Simulation summary

Crystal	Space group	Method	Result	measured
Si3H3OBr7·H2O	P1	r2SCAN+D4	volume 24.8 Å3/atom	-
antiperovskite Ca3SbN	-	DFT (r2SCAN)	compression modulus 63 GPa	-
NaTcO(AsO4)	Pnma	DFT (r2SCAN)	magnetic moment 0.00 μB per atom	-
Cs2MnO3	I2_12_12_1	r2SCAN+U	enthalpy of formation -1.66 eV per atom	-
Cd2AsCl2	P21/c	DFT (r2SCAN)	elastic shear modulus 15 GPa; tensile modulus 38 GPa	-
BiSbTe3	R3m	hybrid DFT (HSE06)	calculated minimum direct energy gap 0.64 eV	-
CaBeZnAs2	P3m1	r2SCAN+rVV10	magnetic moment 0.00 μB per atom	-
UPdGe	Pnma	DFT (r2SCAN)	energy liberated by reaction with solid H2O 2.47 eV per molecule	-
KBaCo2O5	Cm	r2SCAN+U	maximum atomic magnetic moment μ_max 2.85 Bohr magnetons; magnetisation μ0M 0.00 T; magnetic energy difference ΔE = E_other − EFM (lowest-energy other order) -286 meV per magnetic atom	-
zincblende aluminum phosphide	-	r2SCANh	calculated minimum direct energy gap 4.44 eV; density 2.35 g/cm³	smallest direct gap = 3.62 eV (experimental value from Madelung's handbook), density = 2.4 g/cm³ (cubic, 300 K)
NbSbO4	Cc	DFT (r2SCAN)	density 5.62 g/cm³; decomposition energy ΔEd (compound minus competing phases) 5 meV per atom; energy of cohesion 5.69 eV per atom	NbSbO4 (stibiocolumbite, Pna21): density = 5.68 g/cm³ (calculated from unit cell, X-ray)
NaLuHgF6	P3	PBE0	enthalpy of formation -3.03 eV per atom	-